Simulation summary

formula  space group  case  theory  remark  result  experiment
SrNb2O6  P-31m  -2.4% biaxial strain in the (0001) plane, other dimensions held  hybrid DFT (HSE06)  -  calculated lowest direct band-gap energy E<sub>dir</sub> 5.491 eV; mean in-plane stress (negative in compression) -9.967 GPa  unstrained SrNb2O6 (P21/c): band gap = 4.18 eV (powder, UV-vis diffuse reflectance absorption edge)
CrGaF<sub>6</sub>  R-3, no. 148  -  DFT (PBEsol)  -  minimum optical phonon frequency ω<sub>min</sub> at the Γ point (imaginary modes negative) 139.5 cm^-1  -
Au<sub>5</sub>Sn  R32, no. 155  +1.5% [0001]/[1-100] shear strain  DFT (r2SCAN)  doubtful  strain-induced change in total energy 0.354 meV atom⁻¹  -
Sc2HfZr3Al6  Imm2  Imm2 order with 67% unlike pairs  hybrid DFT (HSE06)  -  DOS near E<sub>F</sub> (about ±0.4 eV) 0.557 states/eV per atom  -